DFT results

InB5N3P3 in Amm2
functional: PBE+D3(BJ)
electron effective mass: 0.13 mₑ

wurtzite GaAs in P63mc, under an applied pressure of 2 GPa
functional: PBEsol
electron effective mass: 0.04 mₑ
experimental value: GaAs (zinc blende, F-43m) at ambient pressure: electron mass 0.067 m_e (literature value)

CdHgZnS3 in P3m1
functional: PBE
electron effective mass: 0.07 mₑ

Cs2SnBr6 in Fm-3m, fixed Cs2SnI6 cell
functional: PBE
electron effective mass: 0.70 mₑ

h-BN, uniaxially strained by +2% along [11-20], zero transverse strain
functional: r2SCAN
electron effective mass: 0.55 mₑ

CsLaZr2O6 in Amm2
functional: PBEsol
remark: doubtful
electron effective mass: 0.74 mₑ

B2NP in P-6m2
functional: rev-vdW-DF2
electron effective mass: 0.12 mₑ

tetragonal perovskite RbTaO3
functional: r2SCAN+D3(BJ)-ATM
electron effective mass: 0.44 mₑ